Computed values

zinc-blende ZnSe [F-43m] was studied in SCAN, where its volume equals 23 Å³ per atom. Experimentally, it has a volume of 22.76 Å³/atom (diffraction). Within PBE+D3, Ba3NiSb2O9 [P63mc, hexagonal] is found to have a volume of 14 Å³ per atom. Measurements on it find a volume of 14.15 Å³/atom (diffraction). NiCr2O4 [Fd-3m, cubic] was studied in PBE0, where its volume equals 10 Å³ per atom. In experiments on NiCr2O4 (Fd-3m), the volume is 10.24 Å³/atom (302 K, diffraction). olivine-type Cd2GeO4 was studied in HSE, where its volume equals 14 Å³ per atom. In the lab, Cd2GeO4 (Pnma) shows a volume of 13.54 Å³/atom (diffraction). Within OFR2, NiAs-type PtSn [P63/mmc, hexagonal] is found to have a volume of 20 Å³ per atom. As measured, it has a volume of 19.81 Å³/atom (diffraction). Within r2SCAN0, α-V2O5 is found to have a volume of 13 Å³ per atom. When V2O5 (Pmmn) is measured, the volume is 12.65 Å³/atom (diffraction). Tl2Hg3S4 [C2/c, monoclinic] was studied in r²SCAN, where its volume equals 27 Å³ per atom. Experiment gives Tl2Hg3S4 (C2/c) a volume of 25.07 Å³/atom (293 K, diffraction). Within AM05, LiClO4 [Pnma, orthorhombic] is found to have a volume of 13 Å³ per atom. When it is measured, the volume is 12.05 Å³/atom (diffraction). Within PET-OMATPES (a learned potential that was trained on r2SCAN), at its own relaxed structure and not DFT's, B2 YRh [Pm-3m, cubic] is found to have a volume of 20 Å³ per atom. As measured, it has a volume of 19.77 Å³/atom (diffraction). magnesite (MgCO3) [R-3c] was studied in HSE, where its volume equals 9 Å³ per atom. Experiment gives it a volume of 9.29 Å³/atom (diffraction). Within revPBE+D3, Li2Pd3B [P4332, cubic] is found to have a volume of 12 Å³ per atom. Experiment gives Li2Pd3B (P4332) a volume of 12.83 Å³/atom (diffraction). C15 YRh2 was studied in BEEF-vdW, where its volume equals 18 Å³ per atom. In the lab, it shows a volume of 17.56 Å³/atom (diffraction).